DFT results

MnSe in R-3m by LDA → net magnetization 0.00 μ_B/atom
Mg6SnAl in P4/mmm, no. 123, +1.5% biaxial strain in the (100) plane by vdW-DF2 → V/N 23.2 A^3/atom
CuAg5Sn2 in Pm, no. 6, -1.5% uniaxial strain along [001] by r2SCAN → computed bandgap energy 0.00 eV
Cu2CdGeTe4 in Ama2 by SevenNet-l3i5 (machine-learned potential) (remark: without LO-TO splitting) → top zone-centre optical mode 211 1/cm
Hf2ZrSnO8 in I-42m, no. 121 by SevenNet-0 (machine-learned potential) → softest optical mode frequency at q = 0 (negative if unstable) -43.08 1/cm
MnP-type RuP by PBEsol+DMFT → largest long-lived d-shell local moment in the paramagnetic state 0.147 μ_B, maximum short-time (τ = 0) d-shell moment 1.451 μ_B, quasiparticle mass enhancement 1.228
TiSi2O6 in C2, no. 5, +2.4% uniaxial strain along [010] by LDA → V/N 14.0 A^3/atom
LuScC3N6 in Cm, no. 8 by HSE06 → power reflection coefficient at 589 nm 14.80 %, RI at 589 nm 2.251, optical constant k at λ = 589 nm 0.000, RI at 193 nm 2.287, optical constant k at λ = 193 nm 1.280
CaY2O4 in Fd-3m by HSE06 → E_f -3.49 eV/atom
Mg2AlTaO6 in R3, no. 146 by r2SCAN → volumetric mass density 5.835 g cm⁻³, mean nearest-neighbor separation 1.929 Å, unit cell dimension a 5.063 Å, cell length c 13.56 Å, average distance from the Al site to its 6 nearest neighbors 1.934 Å
Cr5Si in Cmmm, no. 65 by r2SCAN → density of electronic states g(E) within roughly 0.2 eV on either side of the Fermi level 0.431 states/eV per atom
MgGa2Te4 in Ama2, no. 40 by PBEsol → elastic Debye temperature θD 176.0 K
CeRu2As2 in I4/mmm, no. 139 by LDA → net magnetization 0.07 μ_B/atom [measured: saturation moment per atom = 0.234 μB (powder, in a saturating field, along c, 2 K, high-field magnetisation along the easy axis)]
Cu2CdSiTe4 in Ama2, no. 40, +4.5% shear strain between [100] and [010] by PBEsol (remark: doubtful: the gap is so narrow that the bands may be inverted) → hole eff. mass (directional harmonic avg.) 0.109 mₑ
delafossite CuAlO2 in R-3m, -2% uniaxial strain along [0001] by mTASK → me* 0.76 mₑ
FeCoSi in P63/mmc, no. 194 by PBEsol → V/N 10.6 A^3/atom
Lu2IrCrO8 in Cmmm, no. 65 by MS-B86bl → net magnetization 0.25 μ_B/atom
CaIrGaSn in Cmc21, at 2 GPa by r2SCAN → unit cell dimension a 4.268 Å, b-axis length 10.47 Å, cell length c 7.204 Å, volumetric mass density 8.680 g cm⁻³, mean nearest-neighbor separation 2.707 Å
CuAu-I ordered In0.5Ga0.5As in P-4m2, no. 115 by r2SCAN → V/N 25.5 A^3/atom
NaLi2AcBi2 in P-3m1, no. 164 by HSE06 → V/N 27.1 A^3/atom
Co3Zn2Al in I4/mmm, no. 139 by PET-OMat-S (machine-learned potential) → softest optical mode frequency at q = 0 (negative if unstable) 97.69 1/cm
La4Au3Zn in Pmm2 by vdW-DF2 → V/N 30.7 A^3/atom
fergusonite LuNbO4 by HSE12s+SOC → V/N 11.7 A^3/atom
ThSi2-type BaGe2 in I41/amd by PBEsol → V/N 27.1 A^3/atom [measured: volume = 27.76 Å³/atom (diffraction)]
NaAlW2O8 in P-3m1, no. 164 by PBEsol → elastic Debye temperature θD 310.6 K
Mn5Ir in Cmmm by r2SCAN → unit cell dimension a 3.909 Å, b-axis length 11.16 Å, cell length c 3.895 Å, volumetric mass density 9.128 g cm⁻³, mean nearest-neighbor separation 2.677 Å
LT-TiPtGe, +1.5% uniaxial strain along [110], other dimensions held by DD-RSH-CAM → computed bandgap energy 1.33 eV
TaRuCoAl9 in R3, no. 146 by PET-OMat-S (machine-learned potential) → bulk modulus B 118 GPa
CH3SiNO in Pnma, at 2 GPa by LDA → computed lowest direct band-gap energy E_dir 5.250 eV
In2AlNAs2 in P-3m1, no. 164 by BEEF-vdW → density of electronic states g(E) within roughly 0.2 eV on either side of the Fermi level 0.391 states/eV per atom
NbRh2Al in Fm-3m, no. 225 by r2SCAN → E_f -0.70 eV/atom
Hf5Fe in C2/m, no. 12, +0.5% uniaxial strain along [001] by r2SCAN → unit cell dimension a 10.68 Å, b-axis length 3.217 Å, cell length c 7.424 Å, volumetric mass density 13.17 g cm⁻³, mean nearest-neighbor separation 2.758 Å, shortest center-to-vertex distance in the Fe coordination polyhedron 2.552 Å